Computed values

| Compound | Space group | Case | lab value | Method | Remark | Result |
|---|---|---|---|---|---|---|
| tetragonal SnTiO4 | P-42_1m | periodic 2/2 multilayer | - | rigid-ion Morse (force field) | - | cell volume per atom 11.2 Å^3/atom |
| tetragonal Al2Fe4WV | P4/mmm | periodic 1/1 multilayer | - | r2SCAN | - | calculated band gap Eg 0.00 eV |
| trigonal AlGaCO | P3m1 | - | - | PW91 | - | calculated band gap Eg 0.00 eV |
| orthorhombic SnMnCu2Se2S2 | Fmm2 | periodic 1/1 multilayer | - | PBE | - | Se–neighbour distance averaged over the 4 closest atoms 2.511 Å |
| tetragonal Ga2InAlSb4 | P-4m2 | periodic 2/2 multilayer | - | PBE | - | cell volume per atom 31.7 Å^3/atom |
| monoclinic NiCoRhRu | Pm | periodic 1/1 multilayer | - | PBEsol | - | mass density 11.02 g/cm³; mean distance to the closest neighbouring atom 2.477 Å; a 4.540 Å; cell length b 2.619 Å; unit-cell parameter c 8.153 Å; lattice angle β of the conventional cell 90.02 deg |
| In3AlP4 | Cm | - | In3AlP4 (alloy, P63mc): band gap 2.05 eV (nanostructure, 300 K, cathodoluminescence) | GW (G0W0 from PBE) | - | calculated band gap Eg 1.81 eV |
| hexagonal BiTeF | P6_3mc | - | - | rSCAN | - | mh* (harmonic average over directions) 0.505 m0 |
| tetragonal Cu4NbTaTi2 | P4/mmm | - | - | PBEsol | - | cell volume per atom 14.3 Å^3/atom |
| B2CTe | - | two-dimensional (2D) nanosheet | - | LDA | - | DOS within ~0.2 eV of EF 0.262 states/eV per atom |
| orthorhombic indium monobromide | Cmcm | - | static permittivity 34.7 | PBEsol | doubtful | low-frequency dielectric constant 39.4 |
| orthorhombic Ga2NAs | Pmn2_1 | - | - | PBEsol | - | DOS within ~0.4 eV of EF 0.095 states/eV per atom |
| trigonal InAlCu2Co2 | P3m1 | periodic 2/2 multilayer | - | PBEsol | - | DOS within ~0.4 eV of EF 0.911 states/eV per atom; spin polarization P close to the Fermi level -52.91 %; largest local magnetic moment (spin contribution) 1.494 μB |
| vacancy-ordered double perovskite cesium hexachlorotungstate(IV) | Fm-3m | - | volume 29.87 Å³/atom (293 K, diffraction) | MACE-MPA-0 (machine-learned potential) | - | cell volume per atom 33.8 Å^3/atom |
| rhombohedral WTeO6 | R32 | periodic 2/2 multilayer | - | SevenNet-0 (machine-learned potential) | - | bulk modulus K 70 GPa |
| cubic strontium titanium trioxide | Pm-3m | - | - | PBE | doubtful | mh* (harmonic average over directions) 1.171 m0 |
| Cd2PCl | - | sheet, two layers, turned 180°, Cd over Cl | - | SevenNet-0+D3(BJ) (machine-learned potential) | - | interlayer binding energy Eb of the two sheets 0.209 J m-2 |
| NbSSe | - | two-dimensional (2D) nanosheet | - | LDA | doubtful: it includes the strain energy of another functional's geometry | formation energy -1.00 eV per atom |
| ordered InTe0.5Se0.5 | - | two-dimensional (2D) nanosheet, bilayer, one layer rotated by 180°, Se directly above In | - | HSE06 | doubtful | ionisation energy 5.51 eV |
| trigonal NiPdCo | P3m1 | - | - | PBEsol | - | cell volume per atom 12.0 Å^3/atom |
| tetragonal Al4RuCuNbTi | P-4m2 | periodic 2/2 multilayer | - | PET-OMAD-S (machine-learned potential) | - | cell volume per atom 14.8 Å^3/atom |
| monoclinic Mn2S2TeSe | P2/m | periodic 2/2 multilayer | - | LDA | - | magnetic moment 0.87 μ_B/atom |
| WSTe | - | two-dimensional (2D) nanosheet, bilayer, parallel stacking, S over Te | - | optB86b-vdW | doubtful | E_vac − E_CBM 3.25 eV |
| molybdenum(IV) telluride | - | two-dimensional (2D) nanosheet, bilayer, one layer rotated by 180°, Te directly above Te | - | HSE06@PBE | - | ionisation energy 4.94 eV |
| B2 CuPd | Pm-3m | 1 + 1 superlattice | - | PBE | doubtful | DOS within ~0.4 eV of EF 0.644 states/eV per atom |
| monoclinic Sn2WZrS8 | C2/m | - | - | LDA | - | formation energy -0.78 eV per atom |
| titanium(III) nitride | - | - | - | PBEsol | - | DOS within ~0.4 eV of EF 0.402 states/eV per atom |
| Bi2FeRuO6 | R3 | 1 + 1 superlattice | - | MACE-MPA-0 (machine-learned potential) | - | GH 37.78 GPa; polycrystalline Young's modulus (Hill) 97.58 GPa; highest Γ-point phonon frequency of the simulation cell 392.6 cm⁻¹; Poisson's ratio (Hill) 0.292; isotropic aggregate VP 3.871 km/s; transverse sound velocity vt of the polycrystalline aggregate 2.100 km/s |
| GaInSSe | - | two-dimensional (2D) nanosheet, bilayer, parallel stacking, Se over S | - | PBE+D3(BJ) | doubtful | ionisation energy 6.28 eV |
| CuAu-ordered In0.5Ga0.5Sb | P-4m2 | periodic 1/1 multilayer | - | PBE | - | mass density 5.351 g/cm³; mean distance to the closest neighbouring atom 2.754 Å; a 4.544 Å; unit-cell parameter c 6.434 Å; In–neighbour distance averaged over the 4 closest atoms 2.848 Å; Ga–neighbour distance averaged over the 4 closest atoms 2.722 Å |
| trigonal BiSnNi2 | P-3m1 | periodic 2/2 multilayer | - | r2SCAN | - | mass density 10.25 g/cm³; mean distance to the closest neighbouring atom 2.586 Å; a 4.022 Å; unit-cell parameter c 10.29 Å; Bi–neighbour distance averaged over the 6 closest atoms 2.674 Å; Sn–neighbour distance averaged over the 6 closest atoms 2.636 Å |
| niobium(IV) sulfide | - | two-dimensional (2D) nanosheet, bilayer, one layer rotated by 180°, S directly above Nb | - | PBE+D3(BJ) | - | DOS within ~0.2 eV of EF 0.850 states/eV per atom; interlayer binding energy Eb of the two sheets 0.507 J m-2 |